Simulation summary

Formula & Space group & Functional & Theoretical band gap [eV] & experiment \\
\hline
(NO)(CO2)(BF4) & P-1 & HSE06 & 4.1 & - \\
LiCu$_{5}$Ta$_{2}$Te$_{8}$ (lithium copper tantalum telluride) & P$\bar{4}$m2 & r²SCANh & 1.4 & - \\
SiTe$_{4}$ & P$\bar{4}$ & HSE06 & 0.4 & - \\
Sr-Pb compound Sr$_{2}$Pb & Cmce & HSE06 & 0.0 & - \\
normal spinel Mg2SnO4 & Fd-3m & HSE06 & 3.8 & - \\
Ga$_{2}$Se$_{3}$ (gallium selenide) & Cmc2$_{1}$ & HSE06 & 1.1 & Ga2Se3 (Cc): band gap 2.28 eV (optical absorption edge) \\
RbBiO$_{3}$ (rubidium bismuth oxide) & R$\bar{3}$ & r2SCAN & 1.7 & - \\
Sr$_{3}$YO$_{4}$ (strontium yttrium oxide) & P2/c & r²SCAN+rVV10 & 0.0 & - \\
GeSi$_{2}$N$_{4}$ & R$\bar{3}$ & HSE06 & 5.3 & - \\
TlBa$_{6}$Zr$_{6}$SbO$_{21}$ & R$\bar{3}$ & r2SCAN & 3.7 & - \\
Li-Mg-Ni-Bi compound LiMgNiBi & F$\bar{4}$3m & HSE06 & 0.0 & - \\
half-Heusler ScNiBi & F$\bar{4}$3m & HSE06 & 0.3 & - \\
Bi$_{2}$Ti$_{2}$O$_{7}$ (bismuth titanium oxide) & P3$_{1}$ & r2SCAN & 3.0 & Bi2Ti2O7 (Fd-3m): band gap 2.9 eV (powder) \\
Sr2EuMgSi2O8 & P2/c & HSE06 & 3.0 & - \\
Tl$_{2}$PdSe$_{2}$ (thallium palladium selenide) & Cmc2$_{1}$ & HSE06 & 0.4 & - \\
orthorhombic CaZrO3 & Pnma & HSE06 & 5.6 & - \\
SrClF5 & P-1 & PBE0 & 6.7 & - \\
RaTcO$_{3}$ (radium technetium oxide) & P6$_{3}$/mmc & HSE06 & 3.0 & - \\
Mn-Ni compound Mn$_{5}$Ni & Amm2 & r2SCAN & 0.0 & - \\
In$_{3}$PS$_{3}$ & C222$_{1}$ & HSE06 & 2.0 & - \\
zinc-blende CoSe & - & HSE06 & 2.4 & - \\
Mg4InGa3Sb4Se4 & P3m1 & HSE06 & 0.5 & - \\
KTlMoO$_{4}$ (potassium thallium molybdenum oxide) & C2/m & r²SCAN+rVV10 & 3.9 & - \\
ordered In$_{2}$Te$_{3.5}$Se$_{1.5}$ & Pm & an optimally tuned hybrid with spin-orbit coupling & 1.7 & - \\